We ran r2SCAN+D4 on 15R-ZnS in R3m (+1.5% biaxial strain in the (0001) plane) and found that its volume per atom is 20 Å^3/atom. In experiments on unstrained ZnS (15-layer polytype, R3m), the volume is 19.85 Å³/atom (diffraction).